Calculated properties

Crystal, Symmetry, System, Method, Theoretical largest energy gap near the Fermi level [eV], Theoretical electronic gap between occupied and empty levels [eV], lab value
zinc metastannate, R32, "neutral H(i), cell size N_atoms = 40", r2SCAN+D3(BJ)-ATM, 1.805, 0.000, "undoped ZnSnO3 (R-3): optical gap 3.7 eV (at an unstated temperature, by optical absorption)"
Cd2Zn2Se3Te, R3m, -, BEEF-vdW, 0.490, 0.490, -